rhombohedral NbNaO3 in No. 161 was studied in HSE, where its theoretical bandgap energy equals 4.30 eV. In the lab, NbNaO3 (Pbcm) shows a band gap of 3.4 eV (approximate typical value).
Within DD-r2SCANH with spin-orbit coupling, cubic SnBaO3 is found to have a theoretical bandgap energy of 3.54 eV. In experiments on SnBaO3 (Pm-3m), the band gap is 3.0 eV (perovskite, approximate).
chalcopyrite MgSiP2 in No. 122 was studied in r²SCAN, where its theoretical bandgap energy equals 1.62 eV. Measurements on it find a band gap of 2.34 eV (chalcopyrite, UV-vis-NIR transmittance).
Within DD-r2SCANH with spin-orbit coupling, trigonal CdPb2S3 in No. 164 is found to have a theoretical bandgap energy of 1.07 eV.
Within HSE, rhombohedral VCr2AlO6 in No. 146 is found to have a theoretical bandgap energy of 3.13 eV.
tetragonal AlGaSe3 in No. 141 was studied in HSE, where its theoretical bandgap energy equals 1.81 eV.
orthorhombic Ho2SrTe4 in No. 62 was studied in HSE (remark: 4f levels left out), where its theoretical bandgap energy equals 1.39 eV.
Within HSE, tetragonal WSi2 in No. 139 is found to have a theoretical bandgap energy of 0.00 eV. In experiments on WSi2 (hexagonal, P6222), the band gap is 0.4 eV (film, from temperature dependence of resistivity, resistivity versus temperature).
Within G0W0 with spin-orbit coupling, orthorhombic Sn3TiO8 in No. 25 is found to have a theoretical bandgap energy of 3.89 eV.
Within r²SCAN, tetragonal ZnYAsO in No. 129 is found to have a theoretical bandgap energy of 1.61 eV. Measurements on it find a band gap of 1.9 eV (optical).
Within HSE, cubic In3TlP4 in No. 215 is found to have a theoretical bandgap energy of 0.91 eV.
Li2ZnTi3O8 in P4332 was studied in GGA-PBEsol, where its theoretical bandgap energy equals 2.97 eV.
hexagonal V2MnSe3 in No. 193 was studied in r²SCAN, where its theoretical bandgap energy equals 1.43 eV.
Within HSE, hexagonal Th6Pr4H6Se15 in No. 176 (remark: 4f levels left out) is found to have a theoretical bandgap energy of 1.88 eV.
triclinic AlNaSiTeSe3 in No. 1 was studied in HSE, where its theoretical bandgap energy equals 2.55 eV.
KBaZrSbO6 in P4/nmm was studied in HSE, where its theoretical bandgap energy equals 5.01 eV.
triclinic SnSc7PtBi7Sr16O48 in No. 2 was studied in r2SCANh, where its theoretical bandgap energy equals 2.38 eV.
GdSnI8O23Cl in P1 was studied in r2SCAN+rVV10, where its theoretical bandgap energy equals 3.01 eV.
Within r2SCAN+rVV10, orthorhombic InY3Se6 in No. 36 is found to have a theoretical bandgap energy of 1.82 eV.
trigonal TiMn2Sr6Ge3O18 in No. 156 was studied in HSE, where its theoretical bandgap energy equals 2.25 eV.
tetragonal Si35C37 in No. 115 was studied in r²SCAN, where its theoretical bandgap energy equals 1.70 eV.
Within DD-r2SCANH with spin-orbit coupling, hexagonal W3Al2N6 in No. 193 is found to have a theoretical bandgap energy of 0.90 eV.
Within r²SCAN, tetragonal Ta8KC8 in No. 139 is found to have a theoretical bandgap energy of 0.00 eV.
orthorhombic GeSi2 in No. 55 was studied in HSE, where its theoretical bandgap energy equals 1.47 eV.
Cs2GeTeSe2 in C2/m was studied in HSE, where its theoretical bandgap energy equals 1.79 eV.
Ca7PbSe6S2 in P4/mmm was studied in G0W0 with spin-orbit coupling, where its theoretical bandgap energy equals 2.00 eV.
Within HSE, Lu3Zr2Bi3 in P63/mcm is found to have a theoretical bandgap energy of 0.00 eV.
orthorhombic TaCa2SbO7 in No. 74 was studied in r²SCAN, where its theoretical bandgap energy equals 3.96 eV.
orthorhombic Sr3P2H4 in No. 33 was studied in r2SCAN+rVV10, where its theoretical bandgap energy equals 1.37 eV.
Cs3Tb2Te2BrCl4 in Pmmn was studied in HSE (remark: 4f levels left out), where its theoretical bandgap energy equals 2.69 eV.
Within r2SCAN+U, monoclinic V7O8 in No. 8 is found to have a theoretical bandgap energy of 0.00 eV.
orthorhombic InAgGeS4 in No. 33 was studied in HSE, where its theoretical bandgap energy equals 2.61 eV.